DFT results

We ran HISS on Nb₅Fe (P4/mmm) (+1.6% biaxial strain parallel to (001)) and found that its net magnetic moment is 0.03 μB per atom.
We ran DFT (r2SCAN) on GdCuO2 (P63/mmc) (-2% biaxial strain in the (0001) plane) and found that its net magnetic moment is 1.75 μB per atom.
When ErPdBi (F-43m) is calculated with PBEsol+SOC, the net magnetic moment is 0.84 μB per atom.
We ran HISS on LaCoAs (I4₁md) and found that its net magnetic moment is 0.33 μB per atom.
We ran DFT (r2SCAN) on MnCuN (P4/nmm) (at 12 GPa) and found that its net magnetic moment is 1.10 μB per atom.
We ran DFT (PBEsol) on CrAu₃ (Pm3̄m) (same cell size and shape as CrIr₃) and found that its net magnetic moment is 1.11 μB per atom.
We ran SCAN+rVV10 on Sr₂PtCo₃ (R3̄m) and found that its net magnetic moment is 0.74 μB per atom.
When CoNi₃S₄ (P4̄3m) is calculated with r2SCAN+rVV10, the net magnetic moment is 0.17 μB per atom.
When Fr₂MoOCl₅ (I4mm) is calculated with TPSS, the net magnetic moment is 0.11 μB per atom.
We ran TASK on VMoSSe₃ (P3m1) and found that its net magnetic moment is 0.17 μB per atom.
We ran r2SCAN+SOC on VIr₂Ga (Fm3̄m) and found that its net magnetic moment is 0.49 μB per atom.
We ran HSE12s on CoPt3 (Pm-3m) (+3.6% shear strain between [110] and [001]) and found that its net magnetic moment is 0.89 μB per atom. Measurements on unstrained Co0.25Pt0.75 (Pm-3m) find a saturation moment per atom of 0.61 μB.
When 1T-MnO₂ (P3̄m1) is calculated with PBEsol+SOC, the net magnetic moment is 1.00 μB per atom.
When MnGaF₆ (R3̄) is calculated with DFT (r2SCAN), the net magnetic moment is 0.50 μB per atom.
When GeCu₂O₄ (C2/c) (-1.2% [100] uniaxial strain) is calculated with DFT-LDA, the net magnetic moment is 0.00 μB per atom.
We ran DFT (r2SCAN) on VRh (Pm3̄m) and found that its net magnetic moment is 0.98 μB per atom.
When Eu₂FeH₆ (Fm3̄m) (+0.5% biaxial strain parallel to (001)) is calculated with PBEsol+SOC, the net magnetic moment is 1.55 μB per atom.
When Ti₃Co₂Cu (P4/mmm) (-3% biaxial strain parallel to (001)) is calculated with r2SCAN+SOC, the net magnetic moment is 0.16 μB per atom.
We ran DFT-LDA on Pt₄Ni (I4/m) and found that its net magnetic moment is 0.11 μB per atom.
When L10 NiFe (+1.5% biaxial strain parallel to (110)) is calculated with LAK, the net magnetic moment is 1.82 μB per atom. As measured, unstrained Fe0.5Ni0.5 (alloy, Fm-3m) has a saturation moment per atom of 1.65 μB (magnetisation).
We ran DFT (PBEsol) on Zn3CoN (P4/mmm) (+2% uniaxial strain along [001], other dimensions held) and found that its net magnetic moment is 0.13 μB per atom.
When Pt₇Ni₂ (P3̄1m) is calculated with PBEsol+SOC, the net magnetic moment is 0.32 μB per atom.
We ran DFT-LDA on Co₃PtMn₄ (Im3̄m) and found that its net magnetic moment is 2.07 μB per atom.
We ran rMS-RPBEl on CoRh2Ni (I-4m2) and found that its net magnetic moment is 0.85 μB per atom.
When MnCoNi₄ (Pmm2) is calculated with DFT (PBEsol), the net magnetic moment is 1.00 μB per atom.
We ran mBEEF on Mn₂FeC₆As₆ (P3̄1m) and found that its net magnetic moment is 0.67 μB per atom.
When ordered Mo₀.₅W₀.₅F₅ (P1̄) is calculated with BEEF-vdW, the net magnetic moment is 0.17 μB per atom.
We ran LDA (VWN) on Ti₂Au₃ (C2/m) and found that its net magnetic moment is 0.14 μB per atom.
When Mn2OsSi (Pmmm) is calculated with OFR2 (remark: doubtful), the net magnetic moment is 0.50 μB per atom.
We ran DFT (PBEsol) on Mn₃Pt (Pm3̄m) and found that its net magnetic moment is 0.47 μB per atom.
When MnFeNi₄ (Pmmm) is calculated with DFT (r2SCAN), the net magnetic moment is 1.52 μB per atom.
We ran DFT (r2SCAN) on HfNiZn₂ (F4̄3m) (same cell size and shape as HfPdZn₂) and found that its net magnetic moment is 0.00 μB per atom.